NaAgO (I4/mmm, No. 139) by r2SCAN+rVV10 → formation energy from the elements -0.90 eV per atom
YAgSe2 (P3m1) by HSE06 hybrid DFT → formation energy from the elements -1.43 eV per atom
potassium dichloroiodate (Pa3̄, No. 205) by r2SCAN+rVV10 → ρ 3.08 g/cc, energy relative to competing phases 24 meV per atom, atomization energy per atom 2.53 eV per atom
CsBiCl₂F₂ (Cmcm, No. 63) by r2SCAN meta-GGA → high-frequency dielectric constant 3.10
GaGeSe (P-3m1) by r2SCAN+rVV10 → atomic volume 24.0 Å^3/atom
PbZnTe₂ (P3m1, No. 156) by r2SCAN meta-GGA → atomic volume 32.8 Å^3/atom
LiTiPd₂ (I4/mmm, No. 139) by r2SCAN, for the best-conducting or the mean polarisation (remark: above a zero of ε1 at 1.66 eV that is too damped to count) → lowest plasmon energy for the electric field along the most conductive direction or averaged over directions 10.37 eV
Pd₆SnTe₂ (I4mm, No. 107) by r2SCAN meta-GGA → ρ 9.84 g/cc, energy relative to competing phases 17 meV per atom, atomization energy per atom 4.03 eV per atom, total DOS at the Fermi energy 0.41 per eV per atom; vs measured: Pd6SnTe2 (kojonenite, I4/mmm): density 10.07 g/cm³ (calculated from X-ray cell)
PdAsS (Pnma) by r2SCAN meta-GGA → ρ 5.69 g/cc, energy relative to competing phases 271 meV per atom, atomization energy per atom 3.45 eV per atom, total DOS at the Fermi energy 0.44 per eV per atom
α-tin tungstate by HSE06 hybrid DFT → calculated minimum vertical gap between the valence and conduction bands 2.14 eV; vs measured: SnWO4 (β, cubic, P213): band gap 2.6 eV
LiSbS₂ (P2/c, No. 13) by r2SCAN meta-GGA → formation energy from the elements -0.73 eV per atom
barium pernitride (C2/c, No. 15), wavelength: 633, thickness: 10 by r2SCAN+rVV10 → yellowness (b*) 20, chroma C* 21, α_sol (flat surface) 39 %, visible light transmission (VLT) at 10 nm film thickness 90 %, hyperbolic bandwidth 1.20 eV, variation of reflectance R with polarisation at 633 nm 85 points
Tl3MoO4(HSeO3)·2H2O (P1) by r2SCAN+rVV10 → ρ 5.70 g/cc, atomization energy per atom 4.03 eV per atom
NaAsH₂ (C2, No. 5) by r2SCAN meta-GGA → r2SCAN-calculated ε_inf 4.13
Mg(SeCN)₂ (C2/m, No. 12) by r2SCAN+rVV10 → total (electronic + ionic) dielectric constant 6.0
Rb2Pb2Si4O11 (P-1) by r2SCAN meta-GGA → energy relative to competing phases 15 meV per atom
zinc blende Ge₀.₅Si₀.₅ (F4̄3m, No. 216) by HSE06 hybrid DFT → calculated minimum vertical gap between the valence and conduction bands 2.62 eV
Tl₃SbTe₃ (R3m, No. 160) by r2SCAN, of the electrons alone, at long wavelengths → birefringence Δn 0.163, index of refraction 3.590
cubic indium arsenide (F4̄3m, No. 216) by HSE06 with spin-orbit coupling → minimum direct gap minus fundamental gap from HSE06 with spin-orbit coupling 0.00 eV, decrease in the HSE06 bandgap on including SOC 0.13 eV
Sc4Zr4Pt7Cu (P4/mmm) by DFT (PBEsol) → atomic volume 17.7 Å^3/atom
AgAu₃O₆ (Pc, No. 7) by r2SCAN+rVV10 → total magnetic moment per atom 0.00 μB per atom
Rb₃Ca₂Cl₇ (I4/mmm, No. 139) by r2SCAN+rVV10 (remark: without LO-TO splitting) → highest Γ-point phonon frequency 307 cm-1
Ca2InSbTe4 (Cmmm) by HSE06 hybrid DFT → calculated electronic band gap 0.00 eV
HfHCl (R3̄m, No. 166) by r2SCAN+rVV10 → total magnetic moment per atom 0.00 μB per atom
ordered Zr₀.₅Ti₀.₅O₂ (Pca2₁, No. 29) by DFT-LDA → piezoelectric coefficient e_33 along the direction of its maximum 0.58 C/m², piezoelectric charge coefficient d_33 along the direction of its maximum 3.1 pC/N, g_33,max 13.2 mV m/N, maximum shear piezoelectric coefficient 8.1 pC/N, hydrostatic charge constant (d_h) 2.2 pC/N, largest squared coupling factor of the longitudinal thickness mode 0.5 %
NbWO₂Cl₆ (Imm2, No. 44) by r2SCAN+rVV10 (remark: the magnetic order is undecided) → total magnetic moment per atom 0.10 μB per atom
CoTe2 (P-3m1) by DFT (PBEsol) → atomic volume 21.6 Å^3/atom; vs measured: CoTe2 (Pnnm): volume 21.60 Å³/atom (diffraction)
calcium chloride (P4₂/mnm, No. 136) by DFT-LDA → 1/α at 30.4 nm (TDDFT) 37.1 nm, 1/α at 58.4 nm (TDDFT) 14.4 nm, TDDFT reflectance at 30.4 nm 0.76 %, TDDFT reflectance at 58.4 nm 4.0 %, attenuation length at λ = 30.4 nm normalized to its value at λ = 58.4 nm 2.6
TlCuO (P21/m) by r2SCAN meta-GGA → total magnetic moment per atom 0.00 μB per atom
KLiNb₂O₆ (P4mm, No. 99) by r2SCAN+rVV10 → total magnetic moment per atom 0.00 μB per atom
RhAl₅ (I4/mcm, No. 140) by r2SCAN meta-GGA → r2SCAN plasma frequency 3.04 eV, r2SCAN resistivity of a square wire of width 8 nm at room temperature 77.1 μΩ·cm, ρ_ph(77 K) from Ziman's resistivity formula 5.13 μΩ·cm, phonon-limited temperature coefficient of resistivity α (r2SCAN, 300 K) 0.39 % per K, τ_Drude (300 K, r2SCAN) 11.6 fs, ρ_max/ρ_min over crystal directions in r2SCAN 1.21
MgIrCuSn (F4̄3m, No. 216), wavelength: 740, thickness: 10 by r2SCAN+rVV10, from the optical spectrum → Drude plasma frequency 6.84 eV